formula; symmetry; case; method; remark; result; experiment
tetragonal YInF6; P4/mmm; -; DFT-PBEsol; -; "elastic constant C33 216.8 GPa; elastic constant C44 11.01 GPa; Poisson's ratio (Hill average) 0.329"; -
trigonal ordered Cd0.5Zn0.5S; P3m1; keeping the CdZnSe2 lattice; DFT-PBEsol; -; "elastic constant C33 79.36 GPa; elastic constant C44 21.10 GPa; Poisson's ratio (Hill average) 0.223; longitudinal speed of sound in a polycrystal 4.010 km/s; transverse speed of sound in a polycrystal 2.395 km/s; elastic Debye temperature 269.1 K"; -
tetragonal RuNiSi4; P4/mmm; -; DFT-PBEsol; -; "elastic constant C33 223.2 GPa; elastic constant C44 71.49 GPa; Drude plasma energy (mean over directions) 5.118 eV; Drude plasma energy (in the basal plane) 5.432 eV; Drude plasma energy (along c) 4.423 eV; resistivity times mean free path, ρλ (mean over directions) 13.00 10⁻¹⁶ Ω m²"; -
hexagonal barium diiodide; P-62m; -; DFT-r2SCAN; -; "elastic constant C33 31.06 GPa; elastic constant C44 13.17 GPa"; -
hexagonal PbZnS2; P63mc; -; rVV10; -; "elastic constant C33 85.14 GPa; elastic constant C44 10.27 GPa; Poisson's ratio (Hill average) 0.342; longitudinal speed of sound in a polycrystal 3.451 km/s; transverse speed of sound in a polycrystal 1.693 km/s; elastic Debye temperature 194.1 K"; -
Sr2HfNbO6; P4/mmm; -; DFT-PBEsol; -; "elastic constant C33 366.0 GPa; elastic constant C44 68.17 GPa"; -
cassiterite (tin(IV) oxide); -; -; DFT-r2SCAN; -; "elastic constant C33 437.7 GPa; elastic constant C44 99.49 GPa; Poisson's ratio (Hill average) 0.296; longitudinal speed of sound in a polycrystal 7.000 km/s; transverse speed of sound in a polycrystal 3.771 km/s; elastic Debye temperature 546.1 K"; C33 449.6 GPa (single crystal), C44 103 GPa (single crystal, ultrasonic pulse superposition), Poisson's ratio 0.29 (single crystal, Voigt-Reuss-Hill average of ultrasonic elastic constants), longitudinal speed of sound 6.95 km/s (cassiterite), transverse speed of sound 3.84 km/s (rutile), Debye temperature 554.8 K (rutile, 298 K, from elastic constants, Hill average of measured single-crystal constants)
wurtzite cadmium monosulfide; -; -; LAK; -; "elastic constant C33 91.10 GPa; elastic constant C44 16.19 GPa; Poisson's ratio (Hill average) 0.361; longitudinal speed of sound in a polycrystal 4.258 km/s; transverse speed of sound in a polycrystal 1.986 km/s; elastic Debye temperature 223.0 K"; C33 93.6 GPa (hexagonal, single crystal, constant electric field), C44 15.04 GPa (hexagonal, single crystal, constant electric field), Poisson's ratio 0.38 (hexagonal, 293 K, polycrystal average from single-crystal data), longitudinal speed of sound 4.25 km/s (single crystal, low temperature, resonant Brillouin scattering), transverse speed of sound 1800 m/s (hexagonal, point group 6mm, single crystal, shear mode), Debye temperature 220 K (wurtzite)
tetragonal B2Te5; I4/m; -; RPBE; -; "elastic constant C33 86.05 GPa; elastic constant C44 8.99 GPa; Poisson's ratio (Hill average) 0.111; longitudinal speed of sound in a polycrystal 2.513 km/s; transverse speed of sound in a polycrystal 1.663 km/s; elastic Debye temperature 173.1 K"; -
rhombohedral ScInGa2O6; R3; -; DFT-PBEsol; -; "elastic constant C33 283.8 GPa; elastic constant C44 75.44 GPa; Poisson's ratio (Hill average) 0.322; longitudinal speed of sound in a polycrystal 7.061 km/s; transverse speed of sound in a polycrystal 3.615 km/s; elastic Debye temperature 543.4 K"; -
2H-zinc monosulfide; -; -; DFT (LDA); -; "elastic constant C33 165.0 GPa; elastic constant C44 30.60 GPa; Poisson's ratio (Hill average) 0.314; longitudinal speed of sound in a polycrystal 5.598 km/s; transverse speed of sound in a polycrystal 2.914 km/s; elastic Debye temperature 365.7 K"; "C33 140 GPa (single crystal, ultrasonic), C44 28 GPa (single crystal, ultrasonic), Poisson's ratio 0.31 (single crystal); ZnS (phase not stated): longitudinal speed of sound 5.51 km/s, Debye temperature 336 K (from elastic constants extrapolated to 0 K); ZnS (sphalerite, F-43m): transverse speed of sound 2.56 km/s"
tetragonal ordered Sc0.5In0.5N; P4/mmm; -; DFT-PBEsol; -; "elastic constant C33 309.7 GPa; elastic constant C44 129.9 GPa"; -
1T-SnSSe; -; -; PBE+D3(BJ); -; "elastic constant C33 31.48 GPa; elastic constant C44 10.88 GPa"; -
rutile germanium(IV) oxide; -; -; DFT-r2SCAN; -; "elastic constant C33 578.0 GPa; elastic constant C44 159.1 GPa; Poisson's ratio (Hill average) 0.252; longitudinal speed of sound in a polycrystal 8.596 km/s; transverse speed of sound in a polycrystal 4.952 km/s; elastic Debye temperature 777.1 K"; C33 599.4 GPa (single crystal, ultrasonics), C44 161.5 GPa (single crystal, ultrasonics), Poisson's ratio 0.26 (tetragonal), longitudinal speed of sound 8.56 km/s (rutile, 298 K), transverse speed of sound 4.85 km/s (rutile, polycrystal), Debye temperature 870 K (tetragonal)
2H-carborundum; P63mc; wurtzite-type initial configuration; DFT-PBE; -; "elastic constant C33 532.6 GPa; elastic constant C44 151.4 GPa; energy relative to the P63mc structure 3.49 meV/atom; Poisson's ratio (Hill average) 0.165; Vickers hardness (empirical estimate) 27.89 GPa; longitudinal speed of sound in a polycrystal 12.04 km/s"; "SiC (phase not stated): Knoop hardness 2480 kgf/mm² (nominal value), longitudinal speed of sound 12200 m/s, or 12.2 km/s (ceramic, ultrasonic pulse-echo); SiC (α, P63mc): Poisson's ratio 0.16 (ceramic, sintered)"
GaN; P-6m2; -; DFT (LDA); doubtful: it relaxed to a cell whose proportions differ from the given one's by over 8%; "elastic constant C33 45.34 GPa; elastic constant C44 24.18 GPa"; -